Computed values

HSE06 predicts that F$_{2}$NbO$_{8}$Ti$_{2}$V (Cm) (on the lattice of Zr2NbVO8F2) has a theoretical smallest direct gap of 3.916 eV.
mBEEF predicts that θ-aluminum(III) oxide (C2/m) (+2.25% shear strain between [100] and [010]) has a theoretical smallest direct gap of 6.113 eV. In experiments on unstrained Al2O3 (R-3c), the band gap is 9.0 eV.
r2SCAN predicts that BrCsO$_{6}$Pd (P312) (+0.75% biaxial strain in the (11-20) plane) has a theoretical smallest direct gap of 1.806 eV.
HSE06 gives wurtzite zinc telluride a theoretical smallest direct gap of 2.287 eV. In the lab, ZnTe (P63mc) shows a band gap of 2.3 eV (nanostructure, micro-photoluminescence of single nanowires at room temperature).
PBEsol predicts that Sc2Ga4AlInO12 (C2) (+2% uniaxial strain along [100], other dimensions held) has a theoretical smallest direct gap of 2.778 eV.
DD-PBE0 predicts that C6H10ClNPbS2 (P-1) has a theoretical smallest direct gap of 5.193 eV.
MS0 predicts that BeHg$_{2}$Se$_{5}$Zn$_{2}$ (R3m) has a theoretical smallest direct gap of 0.213 eV.
LDA predicts that Al$_{2}$InSb$_{3}$ (Imm2) (+2.25% shear strain between [010] and [100]) has a theoretical smallest direct gap of 0.549 eV.
HSE06 gives ordered Hg$_{0.25}$Cd$_{0.75}$Se (R3m) (on the lattice of HgCd3S4) a theoretical smallest direct gap of 1.160 eV.
optB88-vdW predicts that C$_{7}$H$_{5}$Cl$_{2}$NO$_{2}$ (P-1) has a theoretical smallest direct gap of 2.708 eV.
SCAN+rVV10 gives PdSe$_{4}$Sn (C2/m) (started as C2/m) a theoretical smallest direct gap of 0.679 eV.
HSE06+D3 gives C9H6FNO3Se (P-1) (on the lattice of C9H6FNO3S) (remark: doubtful: two programs disagree under rVV10) a theoretical smallest direct gap of 4.016 eV and a hole mass (harmonic mean over directions) of 3.503 m_e.
CAM-B3LYP predicts that Cs2Li2NiPdSe4 (Pmm2) has a theoretical smallest direct gap of 4.646 eV.
GLLB-SC predicts that NaScS2 (R-3m) (+3% uniaxial strain along [11-20], other dimensions held) has a theoretical smallest direct gap of 4.156 eV.
HSE06 gives BaTi2PbO6 (P4/mmm) a theoretical smallest direct gap of 3.205 eV.
M06-HF gives MgO$_{3}$Pt (P6$_{3}$22) a theoretical smallest direct gap of 10.78 eV.